DFT results

Formula, Symmetry, Functional, Result, experiment
ST12 Si, -, r²SCAN, density 2.544 g/cm³; mean distance to the nearest neighbour 2.368 Å; lattice constant a 5.665 Å; lattice constant c 6.854 Å; mean distance from the Si site to its 4 nearest neighbours 2.375 Å, "Si (Fd-3m): density = 2.33 g/cm³ (bulk); Si (P43212): a = 5.67, c = 6.79 Å (nanostructure, selected-area electron diffraction)"
TiO2, No. 180, HSE, density 2.264 g/cm³; mean distance to the nearest neighbour 1.801 Å; lattice constant a 5.695 Å; lattice constant c 6.257 Å; mean distance from the Ti site to its 4 nearest neighbours 1.801 Å, "TiO2 (phase not stated): density = 4.24 g/cm³ (ceramic, true density)"
Sn2STe, P4/mmm, GGA-PBEsol, density 5.947 g/cm³; mean distance to the nearest neighbour 3.025 Å; lattice constant a 4.278 Å; lattice constant c 6.059 Å; mean distance from the Sn site to its 6 nearest neighbours 3.026 Å, -
CdN6, No. 14, rev-vdW-DF2, density 3.151 g/cm³; mean distance to the nearest neighbour 1.328 Å; lattice constant a 3.679 Å; lattice constant b 16.75 Å; lattice constant c 7.657 Å; β of the conventional cell 118.7 °, "CdN6 (orthorhombic, Pbca): density = 3.24 g/cm³ (298 K)"